First-principles data

## monoclinic zirconium triselenide (P2_1/m)
r²SCAN+rVV10 results
volume per atom: 24.1 Å³ per atom
expt.: volume 23.74 Å³/atom (diffraction)

## Al5V5O20·H2O (P1)
r²SCAN results
total magnetic moment per atom: 0.00 μB/atom

## tetragonal NiBi2O4 (P4_2/mbc)
r²SCAN results
theoretical density: 8.15 g/cc
decomposition energy (negative if stable): 34 meV per atom
atomization energy per atom: 4.16 eV per atom

## orthorhombic Tc4ScGe2 (Pnnm)
GGA-PBEsol results
ΔE_f: -0.38 eV per atom